First-principles data

## FeNi (Pm-3m, No. 221)
PBE results
volume: 11.6 Å³ per atom
measured: FeNi (P4/mmm): volume = 11.49 Å³/atom (diffraction)

## ScGaInAs3 (I4mm, No. 107)
r2SCAN results
density of states within about 0.2 eV of the Fermi level: 0.371 states/eV per atom

## MoSSe, 2D sheet
HSEsol results
calculated band gap: 2.11 eV

## HgCdSSe (P3m1, No. 156), +1.6% [0001] uniaxial strain, lateral dimensions fixed
MACE-MPA-0 (machine-learned potential) results
lowest optical phonon at the zone centre (negative if imaginary): 29.63 cm⁻¹

## CaPbHfTiO6 (Pm), at 6 GPa
LAK results
remark: doubtful: the cells may differ in a second way, such as a distortion that only some of them made, so their differences needn't come from the stated change
volume: 12.8 Å³ per atom

## FeSi-type RuSi (P213)
PBEsol results
formation energy: -0.70 eV per atom
measured: RuSi (phase not stated): formation enthalpy = -0.438 eV/atom (298 K)

## GaSc2YN4 (I-4m2, No. 119)
PET-OMat-S (machine-learned potential) results
volume: 12.1 Å³ per atom

## cubic spinel indium zinc sulfide
PBEsol results
calculated smallest direct gap: 1.381 eV
measured: ZnIn2S4 (hexagonal, P63mc): band gap = 2.5 eV (powder, 300 K, UV-Vis diffuse reflectance)

## TaAsCl (R3m, No. 160), at 2 gigapascals
PBEsol results
density of states within about 0.2 eV of the Fermi level: 0.470 states/eV per atom

## Ti2ZrBaO7 (Imma, No. 74)
SevenNet-0 (machine-learned potential) results
shear modulus (Hill average): 68.29 GPa
Young's modulus (Hill average): 179.2 GPa
Poisson's ratio (Hill average): 0.312
longitudinal speed of sound in a polycrystal: 6.950 km/s
transverse speed of sound in a polycrystal: 3.631 km/s
elastic Debye temperature: 518.2 K

## NbTaP2 (P-6m2, No. 187)
PBEsol results
volume: 15.5 Å³ per atom

## BiMgCsH6 (P3m1, No. 156)
r2SCAN results
volume: 19.9 Å³ per atom

## Sc5In2N7 (C2/m)
PBEsol results
mean distance from the In site to its 6 nearest neighbours: 2.313 Å

## Nb (niobium metal), at 4 gigapascals
vdW-DF-cx results
density of states within about 0.2 eV of the Fermi level: 1.447 states/eV per atom
mean Fermi velocity: 5.845 10⁵ m/s

## SnGeSSe (R3m)
GW (G₀W₀@PBE) results
calculated band gap: 0.45 eV

## WS3 (tungsten trisulphide) (P-421m, No. 113)
r2SCAN+rVV10 results
remark: doubtful: it includes the strain energy of another functional's geometry
energy relative to the P4/nmm structure: -149.8 meV/atom